Crystal, Space group, System, Theory, Remark, Result, experiment
barium disilicide, Pnma, "Br_{Si} (site 1 of 3), 1 of 16 replaced", DFT (LDA), doubtful, net spin moment of the cell 0.302 μB; largest spin moment on one atom 0.021 μB, -
Ti5Ta5W2, C2/m, "neutral W-on-Ta antisite (site 3 of 3), 36-atom cell", rev-vdW-DF2, -, density of states within about 0.4 eV of the Fermi level 1.363 states/eV per atom, -
NiTa₂Se₆, -, "Br_{Se} (site 2 of 3) in a sheet, 1 of 18 replaced", hybrid DFT (HSE06), doubtful, work function 5.1 eV, -
Ca₆MgGa, C2/m, "Li_{Ga}, 1 of 4 replaced", hybrid DFT (HSE06), doubtful, substitution energy 1.0 eV, -
Cd₄Zn₃SeTe₆, R3m, "Bi_{Te} (site 3 of 6), 1 of 18 replaced", hybrid DFT (HSE06), "doubtful: a missing or small moment may come from starting with too little spin, or none", net spin moment of the cell 0.000 μB; largest spin moment on one atom 0.000 μB, -
TaCo₄Al₃, I4/mmm, "(1 0 0)-oriented surface, thickness t = 10.2 Å", HSE12, doubtful, work function 4.5 eV, -
Ni₃Cu, C2/m, "(0 1 0)-oriented surface, thickness t = 7.4 Å", DFT-PBEsol, -, surface energy 2.5 J/m2, -
La₂Co₃NiSi₄, P-4m2, "neutral Ni_{Co} (site 1 of 3), 30-atom host supercell", hybrid DFT (HSE06), -, density of states within about 0.4 eV of the Fermi level 0.372 states/eV per atom; spin polarisation near the Fermi level 7.51 %; net spin moment of the cell 12.48 μB; largest spin moment on one atom 1.664 μB, -
TiMo5Al2, R-3m, "neutral Al vacancy, 32-atom cell", SOGGA11, -, density of states within about 0.4 eV of the Fermi level 0.787 states/eV per atom, -
iron monoboride, Pnma, -, DFT-PBEsol, -, density of states within about 0.2 eV of the Fermi level 0.803 states/eV per atom; spin polarisation near the Fermi level -76.78 %; largest spin moment on one atom 1.164 μB, "ordered moment = 1.1 μB (for Fe, 4 K, magnetisation)"
La₂YNi₂B₂N₃, I4/mmm, -, r2SCAN+rVV10, -, volume 13 Å³/atom, -
Ba₄Rh₂AuZn, P-6m2, "(11-20)-oriented surface, thickness t = 4.5 Å", DFT (r2SCAN), -, mean distance to the nearest neighbour 2.764 Å; distance between the film's outermost nuclei 3.402 Å; shortest distance between two atoms 2.488 Å, -
LaRh₂Si₂N, I4/mmm, "(1 0 0)-oriented surface, thickness t = 8.0 Å", hybrid DFT (HSE06), -, theoretical band gap 0.0 eV, -
FeIr₃, Pm-3m, "Ga_{Fe}, 1 of 8 replaced", DFT (r2SCAN), doubtful, density of states within about 0.4 eV of the Fermi level 0.879 states/eV per atom; net spin moment of the cell 25.62 μB; largest spin moment on one atom 3.251 μB, -
CrWN2, R3m, "(11-20) surface, 4.3 Å film", DFT (r2SCAN), not the ground state, mean distance to the nearest neighbour 1.974 Å; distance between the film's outermost nuclei 2.949 Å; shortest distance between two atoms 1.903 Å, -
Ba₅NbN₄F₂, Amm2, "P_{N} (4-fold site), 1 of 16 replaced", DFT (LDA), -, density of states within about 0.4 eV of the Fermi level 0.208 states/eV per atom, -
TiSn₃S₈, P3m1, -, HSE06+D3(BJ), -, theoretical widest gap near the Fermi level 1.263 eV; theoretical gap between filled and empty levels 1.263 eV, -
La3NbO7, C2221, "Sn substituting for Nb, 1 in 4", hybrid DFT (HSE06), -, substitution energy 6.4 eV, -
BaIrGe₃, I4mm, "Si_{Ge} (4-fold site), 1 of 15 replaced", hybrid DFT (HSE06), -, substitution energy 0.0 eV, -
HfNi₆Si₄, P-6m2, "neutral Vac_{Ni} (11-fold site), 33-atom supercell, elemental reference states", DFT-PBEsol, -, formation energy 1.8 eV, -
NbMoW₆, Pmmm, -, DFT (r2SCAN), -, volume 16 Å³/atom, -
Fe₄CoPd₂Ni, P4/mmm, "neutral Vac_{Co}, 32-atom host supercell", DFT (r2SCAN), -, density of states within about 0.4 eV of the Fermi level 0.683 states/eV per atom; spin polarisation near the Fermi level -63.16 %; net spin moment of the cell 59.57 μB; largest spin moment on one atom 3.159 μB, -
NaSr₃Sb₂H, Immm, "(1 0 0)-oriented surface, thickness t = 9.4 Å", DFT (r2SCAN), -, electron affinity 2.1 eV, -
RbSrCl3, Pnma, "(001) surface, 7.6 Å film", SOGGA, -, electron affinity 2.0 eV, -
Ga2BiSbO8, Cmmm, -, DFT-PBEsol, without LO-TO splitting, highest zone-center phonon frequency 727 cm-1, -
Rb₂TeBr₄I₂, I4/m, -, DFT (r2SCAN), -, theoretical band gap 2.0 eV, -
Fe₃Co₂Ni, P4mm, "(1 1 0)-oriented surface, thickness t = 3.5 Å", DFT-PBEsol, -, surface energy 2.7 J/m2, -
Ba3YFe2O9, P-3m1, "neutral Ba vacancy (site 1 of 2), 30-atom cell", TASK, -, density of states within about 0.4 eV of the Fermi level 0.301 states/eV per atom; spin polarisation near the Fermi level 4.80 %; net spin moment of the cell 14.08 μB; largest spin moment on one atom 3.279 μB, -
Ag₃In, I4/mmm, "(1 0 0)-oriented surface, thickness t = 8.3 Å", DFT (r2SCAN), doubtful, density of states within about 0.2 eV of the Fermi level 0.305 states/eV per atom, -
Ru₃Ga₂Al, Cmmm, -, BLYP, -, density of states within about 0.2 eV of the Fermi level 0.858 states/eV per atom, -
Ba₃Au₂Zn₂As₄, P-3m1, "Co_{Au}, 1 of 6 replaced", DFT (r2SCAN), -, substitution energy 1.2 eV, -
CoSb2-type iridium pernitride, -, "Cr_{Ir}, 1 of 16 replaced", DFT-PBEsol, "doubtful: the moment doesn't fit the electron count, so bands are partly filled on this k-mesh", theoretical widest gap near the Fermi level 0.297 eV; theoretical gap between filled and empty levels 0.000 eV, -